Calculated properties

Formula & Symmetry & Case & Functional & Remark & ω$_{max}$(Γ) [cm⁻¹] & experiment \\
\hline
Zn$_{2}$HfO$_{4}$ & Fd$\bar{3}$m, No. 227 & - & r2SCAN & without LO-TO splitting & 769 & - \\
TaMn & Pm$\bar{3}$m, No. 221 & - & PBEsol & without LO-TO splitting & 229 & - \\
Au$_{2}$CrO$_{2}$ & P$\bar{3}$m1, No. 164 & - & MACE-MPA-0 (machine-learned potential) & without LO-TO splitting & 523 & - \\
SrMn$_{2}$NAs & Cmcm, No. 63 & on the lattice of CaMn2NAs & PBEsol & without LO-TO splitting & 769 & - \\
NbPtCu$_{4}$ & F$\bar{4}$3m, No. 216 & +1.6% biaxial strain in the (110) plane, other dimensions held & PBEsol & without LO-TO splitting & 365 & - \\
BaSWO$_{6}$ & P3, No. 143 & - & PBEsol & without LO-TO splitting & 977 & - \\
ZrTeS$_{4}$ & C2/m, No. 12 & - & rVV10 & without LO-TO splitting & 303 & - \\
half-Heusler HfPtGe & F-43m & +3.6% uniaxial strain along [001] & PET-OMAD-S (machine-learned potential) & without LO-TO splitting & 184 & - \\
AgCo$_{7}$ & P4/mmm, No. 123 & - & PBEsol & without LO-TO splitting & 260 & - \\
Ti$_{4}$PdHg & P4/mmm, No. 123 & - & HSE06 & without LO-TO splitting & 316 & - \\
Cd$_{3}$Zn$_{3}$S$_{5}$Se & P3m1, No. 156 & - & PBEsol & without LO-TO splitting & 334 & - \\
Ag2Ga2SeSTe2 & C2 & +1% biaxial strain in the (001) plane, other dimensions held & HSE06 & without LO-TO splitting & 314 & - \\
Ru$_{3}$As$_{7}$P$_{5}$ & P1, No. 1 & +1% uniaxial strain along [010] & PBEsol & without LO-TO splitting & 422 & - \\
Ga$_{4}$NP$_{2}$As & Pmm2, No. 25 & on the lattice of Ga4NP2Sb & PET-OMat-S (machine-learned potential) & without LO-TO splitting & 421 & - \\
pyrite-type SnO$_{2}$ & Pa$\bar{3}$, No. 205 & +1% uniaxial strain along [111] & PET-MAD-S 1.6 (machine-learned potential) & without LO-TO splitting & 658 & unstrained SnO2 (rutile (cassiterite), P42/mnm): highest zone-centre phonon 773 cm⁻¹ (Raman) \\
Ca$_{3}$Fe$_{2}$O$_{5}$ & Immm, No. 71 & - & PET-OMat-S (machine-learned potential) & without LO-TO splitting & 615 & - \\
La$_{2}$Au$_{4}$ZnGaIn$_{2}$ & C222, No. 21 & - & MACE-MPA-0 (machine-learned potential) & without LO-TO splitting & 161 & - \\
Fe$_{3}$CoMn$_{2}$ & P4/mmm, No. 123 & at 2.5 GPa & PBEsol & doubtful; without LO-TO splitting & 284 & - \\
CaCu$_{2}$In & Fm$\bar{3}$m, No. 225 & - & PET-OMAD-S (machine-learned potential) & without LO-TO splitting & 231 & - \\
BaMgCd & P$\bar{6}$m2, No. 187 & on the lattice of BaMgAg & PBEsol & without LO-TO splitting & 230 & - \\
Mg$_{2}$Zn$_{4}$Se$_{5}$Te & P3m1, No. 156 & - & r2SCAN & without LO-TO splitting & 321 & - \\
MgTaRuIr & F$\bar{4}$3m, No. 216 & - & r2SCAN & without LO-TO splitting & 333 & - \\
F & R-3m & at 1.5 GPa & rVV10 & without LO-TO splitting & 898 & - \\
CsLiI2 & P4/nmm & -3% uniaxial strain along [001] & PBEsol & without LO-TO splitting & 345 & - \\